* tetragonal As1 Pd5 Tl1 (P4/mmm): SCAN volume per atom 16.3 Å³ per atom
* tetragonal Ga2 Ge2 Y1 (I4/mmm): HSE volume per atom 20.5 Å³ per atom
* orthorhombic Ge1 Hf1 O8 Ti2 (Pmmm): GGA-PBEsol volume per atom 10.7 Å³ per atom
* tetragonal Mo2 Nb2 Ta1 (I4/mmm): PET-OMat-S (machine-learned potential) volume per atom 17.2 Å³ per atom
* orthorhombic Ag1 Ba4 Li3 P4 (Imm2): GGA-PBEsol volume per atom 24.7 Å³ per atom
* rhombohedral Mg1 Se2 (R-3m), biaxially strained by +2.4% in the (0001) plane: DFT-LDA volume per atom 25.4 Å³ per atom
* Sn2Ge4SeTe5 (P3m1): PET-MAD-S 1.6 (machine-learned potential) volume per atom 28.9 Å³ per atom
* YNi4Ge (Cmmm): OFR2 volume per atom 13.6 Å³ per atom
* monoclinic In1 Te1 (Cm): vdW-DF-C09 volume per atom 35.4 Å³ per atom; vs experiment: In1 Te1 (Fm-3m): volume 29.22 Å³/atom (diffraction)
* orthorhombic Ge1 Si1 (Fmmm), at 2 GPa: GFN1-xTB (tight binding) volume per atom 23.6 Å³ per atom
* monoclinic Cu2 In2 S1 Se1 Te2 (C2): MACE-MPA-0+D3(BJ) (machine-learned potential) volume per atom 26.2 Å³ per atom
* tetragonal Cd1 Ge1 N2 (I-42d): GGA-PBEsol volume per atom 13.0 Å³ per atom
* CdCu2O3 (Pmmn): r²SCAN volume per atom 11.8 Å³ per atom
* monoclinic Al1 Ga1 O3 (P21/m): MACE-MPA-0 (machine-learned potential) volume per atom 11.1 Å³ per atom
* tetragonal Cu1 O1 (P42/mmc): r2SCAN+D4 volume per atom 10.7 Å³ per atom; vs experiment: Cu1 O1 (C2/c): volume 10.13 Å³/atom (diffraction)
* tetragonal Fe2 Ni1 Pt5 (I4/mmm), biaxially strained by -1.2% in the (001) plane: HISS volume per atom 14.3 Å³ per atom
* cubic Al1 O1 Sr3 (Pm-3m): PET-OMAD-S (machine-learned potential) volume per atom 26.6 Å³ per atom
* rhombohedral Al1 Li1 Y4 Zn2 (R-3m): SG4 volume per atom 22.8 Å³ per atom
* NbFeCoSi (F-43m): vdW-DF-cx volume per atom 12.4 Å³ per atom
* ScCoFeGe2 (F222): GGA-PBEsol volume per atom 14.5 Å³ per atom
* trigonal As1 Ca1 Mg2 P1 (P3m1): r²SCAN volume per atom 22.4 Å³ per atom
* cubic Al1 Ga1 N2 Sc6 (Fm-3m): rMS-RPBEl volume per atom 17.3 Å³ per atom
* triclinic Bi1 O12 Sb5 W1 (P1): r²SCAN volume per atom 16.2 Å³ per atom
* cubic Au5 Ba1 (F-43m): r²SCAN volume per atom 21.6 Å³ per atom; vs experiment: Au5 Ba1 (P6/mmm): volume 21.23 Å³/atom (diffraction)